Al4Se3S (No. 156) by PBE+D3(BJ) → orientationally averaged effective hole mass (harmonic average) 0.460 m_0
ferroelectric lithium metatantalate, -1.2% isotropic strain within the (0001) plane by DFT (PBEsol) → lowest Γ-point phonon frequency excluding acoustic modes (imaginary reported as negative) 141.6 cm⁻¹
La2NiZnSb4 (P-4m2), at 4 GPa by MACE-MPA-0 (machine-learned potential) → mean atomic volume 24.0 Å³/atom
Hf3S5Te, sheet, biaxially strained in plane by +6% by DFT (PBE) → energy relative to the unstrained structure 66.32 meV/atom, average in-plane stress (tensile positive) 4.071 N/m
Cd3Hg2S3Se2 (R3m), -1.5% biaxial strain in the (0001) plane by PET-MAD-S 1.6+D3(BJ) (machine-learned potential) → energy relative to the unstrained structure 3.050 meV/atom, average in-plane stress (tensile positive) -1.244 GPa
VZr3Hf2N6 (No. 5) by r²SCAN+SOC (remark: doubtful: it includes the strain energy of another functional's geometry) → E_form -1.77 eV atom⁻¹
Cd4SSe2Te (No. 156) by r2SCAN meta-GGA → mean atomic volume 29.5 Å³/atom
SnGe4Si (No. 156), -2.25% isotropic strain within the (11-20) plane by DFT (PBE) → strain along the (11-20) plane normal 1.336 %
Ga3P2Sb (P3m1), on the lattice of In3P2Sb by PET-OMat-S (machine-learned potential) → lowest Γ-point phonon frequency excluding acoustic modes (imaginary reported as negative) 58.17 cm⁻¹
Ta3Al3N8 (No. 6) by DFT (PBEsol) → mean atomic volume 13.3 Å³/atom
AgLiF2 (No. 166) by DFT (PBEsol) → relative energy vs. the Cm polymorph -57.32 meV/atom
AlIn2YN4 (No. 25) by DFT (PBE) → mean atomic volume 12.5 Å³/atom
Ga5AlP6 (Cm) by PET-OMAD-S (machine-learned potential) → mean atomic volume 20.2 Å³/atom
HCrO2 (Cmcm) by DFT-LDA → mean atomic volume 8.1 Å³/atom; vs experiment: HCrO2 (Pmn21): volume 7.82 Å³/atom (diffraction)
TiHfSnPbO6 (No. 216) by HSE03 (remark: doubtful: the step to a band edge, which was taken from another method's bands, may not hold here) → theoretical band gap 3.22 eV
GaSrSi2 (No. 123), under 0.5 GPa by DFT (PBE) → mean atomic volume 20.9 Å³/atom
AlIn2N3 (No. 36), under 20 GPa by DFT (PBE) → distance from In to its farthest first-shell neighbor 2.128 Å, ΔV/V -10.40 %
Hf2Zr2C3N (R3m) by r2SCAN meta-GGA → theoretical band gap 0.00 eV
HgZn3S3Se (P3m1), +3% uniaxial strain along [1-100], other dimensions held by optB88-vdW → conduction-band effective mass 0.11 m_0
Pb3Si5 (No. 25), -1% isotropic strain within the (001) plane by PET-OMat-S (machine-learned potential) (remark: doubtful: it relaxed to a cell whose proportions differ from the given one's by over 8%) → energy relative to the unstrained structure 0.798 meV/atom, average in-plane stress (tensile positive) -0.427 GPa
BaPS3 (No. 14) by DFT (PBEsol) → orientationally averaged effective hole mass (harmonic average) 1.278 m_0
rutile hafnium dioxide, -0.8% isotropic strain within the (001) plane by DFT-LDA → mean atomic volume 12.0 Å³/atom; vs experiment: unstrained HfO2 (P21/c): volume 11.53 Å³/atom (diffraction)
TiMo2Si2C5 (R3m) by SevenNet-0 (machine-learned potential) → C44 22.11 GPa, Hill-averaged Poisson ratio 0.421, longitudinal sound velocity v_l (polycrystalline) 7.335 km s⁻¹, v_t (polycrystal) 2.710 km s⁻¹, θ_D from elastic constants 401.8 K
NdRh3C (Pm-3m), +0.75% biaxial strain in the (001) plane by revPBE → mean atomic volume 15.4 Å³/atom
InAlN2 (P3m1) by DFT (PBE) → theoretical band gap 0.90 eV; vs experiment: Al0.5In0.5N (alloy, wurtzite, P63mc): optical gap 2.56 eV (film, sputtered on sapphire, degenerate n-type 10^20-10^21 cm-3, Burstein-Moss shifted)
CrGa4 (C2/m), -2% biaxial strain in the (001) plane by DFT-LDA → theoretical band gap 0.00 eV
OsMgO3 (No. 148) by DFT-LDA (remark: doubtful: it includes the strain energy of another functional's geometry) → E_form -1.90 eV atom⁻¹
NiPtCoFe (No. 6), -2.25% axial strain in the [100] direction by DFT (PBEsol) → magnetization M 1.32 μ_B/atom; vs experiment: unstrained NiPtCoFe (alloy, Fm-3m): saturation moment per atom 1.452 μB (50 K, isothermal magnetization)
Ru2B3 (No. 194) by MACE-MPA-0 (machine-learned potential) → mean atomic volume 9.3 Å³/atom; vs experiment: volume 9.36 Å³/atom (diffraction)
ZnCdSSe (No. 8), +1.5% isotropic strain within the (010) plane by DFT (PBE) → distance from Cd to its farthest first-shell neighbor 2.700 Å, strain along the (010) plane normal -1.306 %
OsSi (Pm-3m), +3% shear strain between [110] and [001] by optB88-vdW (remark: without LO-TO splitting) → ω_max(Γ) 251 cm⁻¹
Mg2SrF6 (No. 164) by DFT (PBEsol) (remark: without LO-TO splitting) → ω_max(Γ) 481 cm⁻¹